First-principles data

With DFT-r2SCAN, we obtain for B2 RuAl in Pm-3m (remark: without LO-TO splitting) a top optical phonon of 326 cm⁻¹.
Calculations on CuAu-ordered GaInSb2 in P-4m2 (at 1.5 GPa) with MACE-MPA-0 (machine-learned potential) (remark: without LO-TO splitting) yield a top optical phonon of 200 cm⁻¹.
With MACE-MPA-0 (machine-learned potential), we obtain for B2 PdAl in Pm-3m (remark: without LO-TO splitting) a top optical phonon of 210 cm⁻¹.
With PET-OMat-S (machine-learned potential), we obtain for c-BP (uniaxial [111] strain of +3%) (remark: without LO-TO splitting) a top optical phonon of 791 cm⁻¹. Experimentally, unstrained BP (zinc blende, F-43m) has a highest zone-centre phonon of 794 cm⁻¹ (300 K, Raman scattering).
Calculations on a 2D slab of MoTe2 (biaxially strained in plane by +1.2%) with Stillinger-Weber (force field) (remark: without LO-TO splitting) yield a top optical phonon of 332 cm⁻¹.
Calculations on Fe2Co3Ni3 in #47 with MEAM (force field) (remark: without LO-TO splitting) yield a top optical phonon of 302 cm⁻¹.
Calculations on Ti2VTa2C5 in #166 with DFT-PBEsol (remark: without LO-TO splitting) yield a top optical phonon of 708 cm⁻¹.
Calculations on Pd3Zn3As2 in #25 with MACE-MPA-0 (machine-learned potential) (remark: without LO-TO splitting) yield a top optical phonon of 170 cm⁻¹.
Calculations on B1 AgCl (+2.4% biaxial strain parallel to (111)) with DFT-r2SCAN (remark: without LO-TO splitting) yield a top optical phonon of 121 cm⁻¹. Experiment gives unstrained AgCl (Fm-3m) a highest zone-centre phonon of 119 cm⁻¹ (25 K, far-infrared reflection).
Calculations on Mg2CdCl6 in #12 with PET-OMAD-S+D3(BJ) (machine-learned potential) (remark: without LO-TO splitting) yield a top optical phonon of 352 cm⁻¹.
With DFT-PBE, we obtain for Al2PAs in P-4m2 (+1.5% shear strain between [001] and [110]) (remark: without LO-TO splitting) a top optical phonon of 430 cm⁻¹.
Calculations on TaAu7 in Im-3m with DFT-PBE (remark: without LO-TO splitting) yield a top optical phonon of 135 cm⁻¹.
With SevenNet-l3i5 (machine-learned potential), we obtain for YGaO3 in #12 (remark: without LO-TO splitting) a top optical phonon of 684 cm⁻¹.
Calculations on AlBNSb in #187 with DFT (LDA) (remark: without LO-TO splitting) yield a top optical phonon of 951 cm⁻¹.
With MACE-MPA-0 (machine-learned potential), we obtain for TbSnAs in #187 (remark: without LO-TO splitting) a top optical phonon of 154 cm⁻¹.
Calculations on a 2D slab of C (in-plane uniaxial ε = +2%, ⊥ shortest lattice translation, other dimensions kept constant) with LCBOP (force field) (remark: without LO-TO splitting) yield a top optical phonon of 1471 cm⁻¹.